First-principles data

| Formula | Space group | Case | Functional | Remark | Result | measured |
|---|---|---|---|---|---|---|
| Eu7Er8YTe16 | R-3m | - | r2SCAN+rVV10 | 4f moments left out; the magnetic order is undecided | maximum local magnetic moment 6.90 μ_B; J_s 0.09 T; Fermi-level spin polarization magnitude 1 %; energy of the lowest non-ferromagnetic order relative to the ferromagnetic state -1 meV per magnetic atom | - |
| YCu2Ge2 (116) surface | I4/mmm | - | r²SCAN | - | surface energy σ 1.22 J/m^2 | - |
| Ni6InTe2 | I4mm | - | LDA | - | calculated density 9.30 g/cc; energy relative to competing phases 2 meV atom⁻¹; electronic density of states at the Fermi level N(E_F) 0.59 per eV per atom | - |
| LiCoPO4 | Pnma | - | r2SCAN+U | - | maximum local magnetic moment 2.62 μ_B; J_s 0.00 T; energy of the lowest non-ferromagnetic order relative to the ferromagnetic state -9 meV per magnetic atom | ordered moment = 3.35 μB (olivine, for Co), saturation moment per atom = 0.5143 μB (olivine, orthorhombic, along b, pulsed-field magnetization) |
| Ti3Al2O (100) surface | P4132 | - | r²SCAN | - | work function Φ 3.78 eV | - |
| Rb2HgF4 (110) surface | I4/mmm | - | r²SCAN | - | surface energy σ 0.25 J/m^2 | - |
| Y2N (0001) surface | R-3m | - | r²SCAN | - | surface energy σ 0.95 J/m^2 | - |
| Ti12Sn3O28(CO4) | C2 | - | r2SCANh | - | net magnetization 0.00 Bohr magnetons per atom | - |
| ScMgIn (11-20) surface | P-62m | - | r²SCAN | - | surface energy σ 1.12 J/m^2 | - |
| Fe7Ga3 (100) surface | C2/m | - | r²SCAN | - | work function Φ 4.10 eV | - |
| Lu4Hf3O12 | P-1 | neutral vacant O site | r²SCAN | - | net magnetic moment of the vacancy supercell relative to the pristine supercell 0.00 μ_B | - |
| Pd8Ge2P | C2/m | - | r²SCAN | - | bulk modulus 166 GPa | - |